Calculated properties

With r²SCAN, we obtain for Co6GeMn5 (space group P-3m1) a mean atomic volume of 11.5 Å³ per atom.
Calculations on the Sc3SeTe(20-1) surface (space group P21/m) with r²SCAN yield a work function Φ of 3.01 eV.
With r²SCAN, we obtain for ordered HgTe0.75S0.25 (space group P-4m2) a mean atomic volume of 32.9 Å³ per atom.
With r²SCAN, we obtain for CuIn3P2Te2 (space group Cmm2) a shear modulus μ of 26 GPa and a Young's modulus of 67 GPa.
Calculations on the GeIr2Tb2(010) surface (space group C2/c) with r²SCAN yield a work function Φ of 3.54 eV.
With r²SCAN+rVV10, we obtain for CrO7P2 (space group P21) a shear modulus μ of 47 GPa and a Young's modulus of 115 GPa.
With the study of adsorption in HSE06 (starting from r²SCAN's structures), we obtain for the ordered CdGeAs0.5P1.5(100) surface (space group C2) an adsorption energy E_ads of CO calculated with the HSE06 hybrid functional of -0.25 eV.
Calculations on Mg24GaAl15N32 (space group P1) with r²SCANh yield a total magnetic moment per atom of 0.00 μ_B/atom.
With PBEsol, we obtain for the CoW(20-21) surface (space group P63/mmc) (spin-paired calculation) a γ_surf of 3.57 J/m^2.
Calculations on the LuPPt(11-22) surface (space group P-6m2) with r²SCAN yield a γ_surf of 1.29 J/m^2.
With the study of a defect in DD-RSH-CAM (with r²SCAN's lattice and size correction), we obtain for Ag on Ca's site in Ca2SnO4 (space group Pbam) an EC − ED (DD-RSH-CAM) of 4.19 eV, an EA − E_VBM of the defect (DD-RSH-CAM) of 2.64 eV and a DD-RSH-CAM energy separation between the deepest defect level and the nearer of the VBM and CBM of 2.64 eV.
Calculations on the HgK2Se4Sn(110) surface (space group I-42m) with r²SCAN+rVV10 (remark: may be polar) yield a γ_surf of 0.83 J/m^2.
Calculations on marcasite-type RuAs2 (space group Pnnm) with r²SCAN+rVV10 (remark: without LO-TO splitting) yield a highest optical phonon frequency at Γ of 306 cm⁻¹.
With r²SCAN+U, we obtain for AgTaWO6 (space group R3) a bulk modulus B0 of 141 GPa.
With r²SCAN, we obtain for trimanganese tetroxide (space group I41/amd) a largest atom-resolved magnetic moment of 3.91 μ_B, a magnetization of 0.00 T and an energy of the lowest non-ferromagnetic order relative to the ferromagnetic state of -84 meV per magnetic atom. As measured, it has an ordered moment of 3.25 μB (hausmannite, for Mn, 4.7 K, octahedral B' site) and a saturation magnetisation of 0.274 T (body-centred tetragonal, 0 K).
With r²SCAN, we obtain for fresnoite-type K2O8V3 a calculated band gap of 1.21 eV. Experiment gives K2O8V3 (P4bm) an optical gap of 0.5 eV (in the basal plane, ab-plane reflectance with Kramers-Kronig analysis).
With r²SCAN, we obtain for B6Fe5 (space group Cmmm) a total magnetic moment per atom of 0.83 μ_B/atom.
With r²SCAN+rVV10, we obtain for the neutral Ru vacancy (VRu) in MgRuSb (space group F-43m) a M_tot(with vacancy) − M_tot(pristine) of 0.00 μ_B.
With r²SCAN, we obtain for the (310) surface of LiAsSe2 (space group Cc) a γ_surf of 0.20 J/m^2.
With r²SCAN, we obtain for the BiKMg(100) surface (space group P4/nmm) (remark: on (100), next to Bi, K and Mg) an energy barrier for dissociating gaseous H2 on the surface (r²SCAN) of 0.752 eV, a r2SCAN activation energy for dissociation of adsorbed H2 of 0.82 eV, an ETS for H2 dissociation in r2SCAN of 0.75 eV and a final-state energy for H2 dissociation onto adjacent sites (r2SCAN) of 0.36 eV.
Calculations on Co3Fe (space group Pm-3m) with r²SCAN yield a largest atom-resolved magnetic moment of 2.92 μ_B, a magnetization of 2.15 T, an absolute DOS spin polarization at EF of 54 % and an energy of the lowest non-ferromagnetic order relative to the ferromagnetic state of 191 meV per magnetic atom.
Calculations on the BiZr5(100) surface (space group Cmmm) with r²SCAN yield a γ_surf of 1.41 J/m^2.
With r²SCAN+rVV10, we obtain for Ag8Cd4FeS4Se12Sn3 (space group Cm) a shear modulus μ of 11 GPa and a Young's modulus of 31 GPa.
Calculations on orthorhombic O5TiY2 with TASK yield a calculated TASK lowest direct band gap minus fundamental band gap of 0.18 eV.
With r²SCAN+rVV10, we obtain for the SbScSe3(01-18) surface (space group R3m) a γ_surf of 0.49 J/m^2.
Calculations on Mo7W5 (space group P2/m) with r²SCAN yield a crystallographic density Dx of 13.97 g/cm3, an energy above the convex hull of competing phases of 7 meV/atom, an atomisation energy per atom of 6.60 eV per atom and a total density of states (TDOS) at EF of 0.51 per eV per atom.
Calculations on BaO6PbTi2 (space group Amm2) with r²SCAN yield a bulk modulus B0 of 89 GPa.
With HSEsol, we obtain for ordered Mg0.25Hg0.0625Cd0.5Zn0.1875Te (space group I-4) a calculated Eg^SOC of 1.60 eV, a crystallographic density Dx of 5.48 g/cm3 and an energy above the convex hull of competing phases of 8 meV/atom.
Calculations on the neutral Se vacancy (VSe) in BeCu2GeSe4 (space group I-42m) (at the Se-rich extreme) with r²SCAN yield a formation energy E_f of 2.09 eV.
With r²SCAN+rVV10, we obtain for the AlCl8Li5(010) surface (space group Cmmm) a CBM depth below vacuum (semi-local functional) of 1.71 eV and an ionization energy (IE) calculated with a semilocal XC functional of 7.74 eV.
Calculations on the (210) surface of Ba2AgScO4 (space group P4/mmm) with r²SCAN yield a γ_surf of 0.94 J/m^2.
With HSE06, we obtain for CsYSe2 (space group R-3m) a calculated band gap of 2.68 eV.